Simulation summary

compound & symmetry & system & measured & method & calculated band gap [eV] \\
\hline
Co3RhNi4Cu6 & Pm & - & - & BEEF-vdW & 0.00 \\
HfZr$_4$C$_4$N & #139 & (110) face, 9.3 Å thick layer & - & r2SCAN+SOC & 0.00 \\
cadmium sulphide (CdS) & #160 & (11$\bar{2}$0) face, 8.2 Å thick layer & bulk CdS (P63mc): band gap 2.42 eV & HSEsol & 2.65 \\
molybdenum digermanide (MoGe$_2$) & #180 & (0001) face, 11.2 Å thick layer & bulk MoGe2 (phase not stated): band gap 0 eV (metallic, no gap) & DFT-HSE06 & 0.00 \\
Ti$_5$Sn & #65 & (100) face, 8.0 Å thick layer & - & DFT-PBEsol & 0.00 \\
1T-hafnium ditelluride & - & - & - & rVV10 & 0.00 \\
Ba$_2$InO$_3$Cl & #129 & (100) face, 8.4 Å thick layer & - & HISS & 3.41 \\
V3Ni & Pm-3n & - & band gap 0 eV (A15, a metal, no gap) & HSE12s & 0.00 \\
Mg$_4$Pt$_2$PdAu & #166 & (10$\bar{1}$0) face, 3.9 Å thick layer & - & DFT-HSE06 & 0.00 \\
LaCu2GaSn & P4/nmm & - & - & DFT-r2SCAN & 0.00 \\
CaNiIn$_2$ & - & (001)-cut slab, thickness ≈ 8 Å & - & DFT-HSE06 & 0.00 \\
Mg$_2$CdZn$_2$Se$_5$ & #160 & (11$\bar{2}$0) face, 4.1 Å thick layer & - & DFT-HSE06 & 3.23 \\
EuMgBi$_2$ & #69 & - & - & DFT-r2SCAN & 0.00 \\
triiron boride (Fe$_3$B) & #62 & (010) face, 9.8 Å thick layer & - & DFT-HSE06 & 0.00 \\
CsRb$_3$Te$_2$Cl$_8$Br$_4$ & #115 & - & - & DSH & 4.36 \\
Ir5Pt & P4/mmm & - & - & DFT-HSE06 & 0.00 \\
Sn$_2$HfSiO$_6$ & #146 & two-dimensional (2D) nanosheet, 3L & - & rVV10 & 2.15 \\
K$_2$NaIrH$_6$ & #225 & (110) face, 11.3 Å thick layer & - & HISS & 3.77 \\
inverse Heusler Fe2CoSi & F-43m & (110) surface, 7.8 Å film & - & HISS & 0.00 \\
CoAuCu$_4$Sn$_6$ & #164 & (10$\bar{1}$0) face, 3.5 Å thick layer & - & DFT-HSE06 & 0.00 \\
Pd$_4$Au$_2$Cu$_5$ & #12 & (100) face, 12.8 Å thick layer & - & r2SCAN+SOC & 0.00 \\
ScO2 & C2/m & - & - & HISS & 6.17 \\
TiGaAl & #141 & - & - & DFT (LDA) & 0.00 \\
GdCuOSe & P4/nmm & - & - & HISS & 3.08 \\